First-principles data

Q: What does r²SCAN give for YCuO3 (Pnma, orthorhombic)?
A: The formation energy is -2.27 eV/atom.

Task: estimate the r²SCAN+rVV10 result for scheelite-type hafnium(IV) silicate.
Answer: ⟨γ⟩_Wulff 1.81 J/m2, Wulff area fraction of the main facet family 17 %, Wulff shape flatness 1.27, degree of elongation of the equilibrium particle shape 1, sphericity of the Wulff shape 0.959 and energy of formation of a 5 nm nanocrystal -3.317 eV/atom

Task: estimate the r²SCAN result for ScZr11 (P6/mmm, hexagonal).
Answer: formation energy 0.04 eV/atom

Q: What does r²SCAN give for the CrB-type ZrPt (010) surface?
A: The work function is 3.79 eV.

Q: What does r²SCAN+rVV10 give for magnesium indium selenide (R-3m, rhombohedral)?
A: The ρ is 4.98 g/cm³, the E_hull (compound itself excluded from the hull) is -11 meV atom⁻¹ and the E_coh is 3.47 eV/atom.

Task: estimate the r²SCAN, without spin-orbit coupling, over all directions result for dolomite-type CaSn(BO3)2.
Answer: m_e* 0.71 m_e

Q: What does r²SCAN give for Gd2OSe2 (Pnma)?
A: The atomic volume is 22.7 A^3/atom.
When it is measured, the volume is 22.22 Å³/atom (153 K, diffraction).

Task: estimate the r²SCAN result for MnSc24Se24S23 (P1, triclinic).
Answer: elastic shear modulus 23 GPa and tensile modulus 60 GPa

Q: What does r²SCAN give for Nb3Be2B4 (Cmmm, orthorhombic)?
A: The net magnetic moment μ is 0.00 μB/atom.

Q: What does r²SCAN+rVV10 give for the (111) surface of YbAu2In (Fm-3m)?
A: The surface energy per unit area is 1.22 J/m2.

Task: estimate the r²SCAN result for the (102) surface of Ta2MoIr (P42/mmc).
Answer: work function 4.32 eV

Task: estimate the r²SCAN result for Sc4Te3 (Cmmm, orthorhombic).
Answer: atomic volume 26.8 A^3/atom

Q: What does r²SCAN+rVV10 give for VCd16Sn15As24P8 (P1, triclinic)?
A: The calculated band-gap energy is 0.35 eV.

Task: estimate the r²SCAN+D4 result for BiSbTe2S (R3m, rhombohedral).
Answer: bulk modulus B_0 28 GPa

Q: What does G0W0 with the Bethe-Salpeter equation (from r²SCAN) give for K2ZnGe2O6 (C222_1, orthorhombic)?
A: The calculated optical band gap (G0W0-BSE) is 5.30 eV, the lowest direct excitonic transition energy from G₀W₀ and the Bethe–Salpeter equation is 5.30 eV and the calculated electron–hole binding energy counted in the optical gap E_opt is 0.65 eV.

Q: What does GGA-PBEsol give for SrIrIn2 (Cmcm, orthorhombic)?
A: The elastic shear modulus is 30 GPa and the tensile modulus is 78 GPa.